{"compound": "HgSr2O2Cl2", "space_group": "#12", "method": "r²SCAN", "lattice parameter b [angstrom]": 3.974, "c [angstrom]": 7.667, "mass density [g/cm³]": 5.140, "mean NN distance [angstrom]": 2.436, "∠(a, c) of the conventional cell [deg]": 121.6}
{"compound": "RbSiH3", "space_group": "P21/m", "method": "HSE", "remark": "doubtful: two programs disagree under PBEsol", "lattice parameter b [angstrom]": 5.572, "c [angstrom]": 7.185}
{"compound": "CrWO4", "space_group": "#71", "method": "GGA-PBEsol", "lattice parameter b [angstrom]": 6.513, "c [angstrom]": 6.720, "mass density [g/cm³]": 8.062, "mean NN distance [angstrom]": 1.931}
{"compound": "TeSe2", "space_group": "#5", "system": "at 2 GPa", "method": "r2SCAN+D3(BJ)", "lattice parameter b [angstrom]": 4.080, "c [angstrom]": 5.374, "mass density [g/cm³]": 5.981, "mean NN distance [angstrom]": 2.505, "minimum first-shell coordination distance d_min of Te [angstrom]": 2.625, "maximum distance from Te to its first-shell neighbors [angstrom]": 2.625}
{"compound": "O (oxygen)", "space_group": "#67", "method": "HSE06+D3", "remark": "doubtful: two programs disagree under rVV10", "lattice parameter b [angstrom]": 7.989, "c [angstrom]": 4.251, "mean NN distance [angstrom]": 1.207}
{"compound": "KAsF4", "space_group": "C2", "system": "+0.75% biaxial strain in the (001) plane", "method": "r²SCAN", "lattice parameter b [angstrom]": 4.577, "c [angstrom]": 6.080, "mass density [g/cm³]": 3.068, "mean NN distance [angstrom]": 1.982, "maximum distance from As to its first-shell neighbors [angstrom]": 1.929, "(001) out-of-plane strain [%]": -0.823}
{"compound": "BiTaO4 (bismuth orthotantalate)", "space_group": "#5", "method": "HSE", "remark": "doubtful: two programs disagree under PBEsol", "lattice parameter b [angstrom]": 5.529}
{"compound": "CsClF2", "space_group": "C2/m", "method": "GGA-PBEsol", "lattice parameter b [angstrom]": 4.846, "mass density [g/cm³]": 3.043, "mean NN distance [angstrom]": 2.142, "∠(a, c) of the conventional cell [deg]": 104.4}
{"compound": "PrMn2SiGe", "space_group": "Cmcm", "method": "GGA-PBEsol", "lattice parameter b [angstrom]": 10.39}
{"compound": "CaV2O6", "space_group": "C2/m", "system": "+1% uniaxial strain along [001]", "method": "r²SCAN", "lattice parameter b [angstrom]": 3.628, "c [angstrom]": 7.203, "mass density [g/cm³]": 3.083, "mean NN distance [angstrom]": 1.775, "minimum first-shell coordination distance d_min of O [angstrom]": 1.621, "maximum distance from O to its first-shell neighbors [angstrom]": 1.992, "measured": "CaV2O6 (C2/m): a = 10.049, b = 3.671, c = 7.033 Å (powder XRD, on the paper's own axes)"}
{"compound": "SbNO", "space_group": "#9", "method": "r²SCAN", "lattice parameter b [angstrom]": 7.840, "c [angstrom]": 5.292, "mass density [g/cm³]": 4.150, "mean NN distance [angstrom]": 1.931, "average distance d_avg from Sb to the 4 nearest atoms [angstrom]": 1.934}